{"compound": "As2BaMn2", "space_group": "I4/mmm, #139", "method": "r2SCAN+rVV10", "volume [Å³/atom]": 22.9}
{"compound": "Cu3O4V (10-1) surface", "space_group": "C2/c, #15", "system": "on: cation", "method": "r2SCAN+U", "CO adsorption energy at a metal or metalloid cation site [eV]": -1.52, "H2O adsorption energy at a metal or metalloid cation site [eV]": -1.01, "E_ads(CO) − E_ads(H2O) on a metal or metalloid ion [eV]": -0.51}
{"compound": "AlBeO4Y", "space_group": "Pnma, #62", "method": "r2SCAN meta-GGA", "D_calc [g/cm^3]": 4.29, "cohesive energy [eV atom⁻¹]": 6.66}
{"compound": "CaO6PdSn2", "space_group": "Cmmm, #65", "system": "point defect H_i", "method": "the study of a defect in HSE06 (with r2SCAN+rVV10's lattice and size correction)", "depth of the hydrogen interstitial donor level below the conduction band edge, from HSE06 [eV]": 0.38, "HSE06 trap depth of the deepest defect level, relative to the nearest band edge [eV]": 0.38, "E_f(H_i⁺, EF = E_VBM) from HSE06 referenced to H2(g) [eV]": 0.76}
{"compound": "Mn4ZnC2", "space_group": "Pnma", "method": "r2SCAN meta-GGA", "enthalpy of formation [eV atom⁻¹]": -0.04}
{"compound": "LiGaO2", "space_group": "Pnma", "method": "DD-RSH-CAM with spin-orbit coupling", "theoretical energy gap [eV]": 6.99, "expt.": "LiGaO2 (Pna21): band gap 5.6 eV (powder, optical band gap)"}
{"compound": "Cu2MgSiTe4", "space_group": "Pmn21", "method": "HSE06 hybrid DFT", "theoretical energy gap [eV]": 1.56}
{"compound": "CoIn8Sc2", "space_group": "P4/mmm, #123", "method": "r2SCAN meta-GGA", "net magnetization [μB per atom]": 0.00}
{"compound": "ScHfTi2N4", "space_group": "R-3m", "method": "r2SCAN meta-GGA", "volume [Å³/atom]": 10.5}
{"compound": "Al2B4NaTi", "space_group": "P63/mmc, #194", "method": "r2SCAN meta-GGA", "volume [Å³/atom]": 11.7}
{"compound": "F5NaOTe", "space_group": "P1, #1", "method": "an optimally tuned hybrid with spin-orbit coupling", "theoretical energy gap [eV]": 7.21}
{"compound": "LiO8Pa2Ta", "space_group": "C2221, #20", "method": "r2SCAN meta-GGA", "net magnetization [μB per atom]": 0.00}